Simulation summary

1. GeSc$_2$Se$_2$Te$_2$ in No. 160: rev-vdW-DF2 (remark: doubtful) DOS within ~0.2 eV of E$_F$ 0.137 states/eV per atom
2. AlVGe2 in R3m, at 5 GPa: PET-MAD-S 1.6 (machine-learned potential) volume 17.5 Å3/atom
3. GeTeO$_4$ in No. 65: HSE06@PBE calculated smallest direct gap 2.560 eV
4. GaAl$_4$P$_4$As in No. 160: GGA-PBEsol (remark: without LO-TO splitting) ω$_{max}$(Γ) 466 1/cm
5. cubic strontium fluoride in No. 225: GGA-PBE volume 16.7 Å3/atom [lab value: volume = 16.26 Å³/atom (diffraction)]
6. 15R-SiC in R3m: SevenNet-0+D3(BJ) (machine-learned potential) heat of formation -0.33 eV/atom [lab value: formation enthalpy = -65.6 kJ/mol (15R, 298 K)]
7. HfSn$_3$S$_8$ in No. 115, pressurized to 3 GPa: PBE+D3(BJ) volume 21.1 Å3/atom
8. Pb5S4Se in I-4m2: GGA-PBEsol mass density 5.790 g/cm³, nearest-neighbor distance averaged over all atoms 2.840 Å, lattice constant a 4.663 Å, lattice parameter c 32.80 Å, average of the 4 shortest interatomic distances from the Pb site 2.851 Å